DFT results

When RbTlTi₂O₅ (space group P2₁/c, #14) is calculated with HSE06, the E_f is -2.55 eV per atom.

We ran r2SCAN+rVV10 on NdAgCl₄ (space group P4/nbm, #125) and found that its ρ_calc is 4.36 g/cm^3 and its formation energy with respect to competing phases is 48 meV per atom.

We ran r²SCAN on a (112̄0)-oriented La₂MgSiO₆ surface (space group R3̄, #148) and found that its E_surf is 1.29 J m⁻².

We ran HSE06 on HgMoO4 (space group C2/c) (carriers: holes) and found that its smallest eigenvalue of the HSE06 hole effective mass tensor is 0.87 m0, its mh* in the heaviest direction (HSE06) is 2.64 m0, its assured hole DOS mass mdh calculated with the HSE06 hybrid functional is 2.61 m0, its HSE06 hole complexity factor is 2.1, its assured hole Fermi surface complexity factor (HSE06) is 2.1 and its smallest HSE06 direct gap between the top two valence bands near the band edge is 0.00 eV.

When CsRh₄ZnGaAs₂ (space group P4/mmm, #123) is calculated with r²SCAN, the theoretical electronic band gap is 0.00 eV.

When Na₃LiP₄O₁₂ (space group C2, #5) is calculated with r²SCAN, the E_f is -2.40 eV per atom.

When CrNb₁₀VAsTe₁₅ (space group Pm, #6) is calculated with r²SCAN, the B0 is 55 GPa.

When Hf2Zr4Ru5Pd2Ag2 (space group I4/mmm) is calculated with r²SCAN, the E_f is -0.65 eV per atom.

We ran r²SCAN on Ba₂CuTa₃O₁₀ (space group P4/mmm, #123) and found that its E_f is -2.95 eV per atom.

When the (0001) surface of W4Mo5Se6S36 (space group P3) (against: water) is calculated with r2SCAN+rVV10 (remark: about 0.4 eV more on a face of like energy), the IE (semilocal DFT) is 5.53 eV and the E_vac − E_CBM (semilocal DFT) is 3.75 eV.

We ran derived from HSE06, and from the study of self-trapping (r2SCAN, with the carrier's self-interaction removed), with any spin-orbit correction on potassium metavanadate (space group Pbcm, #57) and found that its theoretical Eg (incl. any SOC shift) − small electron polaron level depth is 2.98 eV.

Experimentally, Sm2Zr2O7 (Fd-3m) has a bulk modulus of 173 GPa (ultrasonic pulse-echo). We ran r²SCAN on pyrochlore samarium zirconate and found that its B0 is 178 GPa.

When Na₂HgSe₂ (space group C2/m, #12) is calculated with r2SCAN+rVV10, the cell volume per atom is 26.3 Å^3/atom.

When an interstitial C atom in L21 Fe₂TiSi is calculated with GGA-PBEsol (remark: may include the filling of a band), the interstitial carbon binding energy is -3.51 eV.

When niobium subcarbide (space group Pnma, #62) is calculated with r²SCAN, the net magnetization is 0.00 Bohr magnetons per atom.

We ran r²SCAN on KBa2IrO6 (space group P21/c) and found that its cell volume per atom is 16.3 Å^3/atom.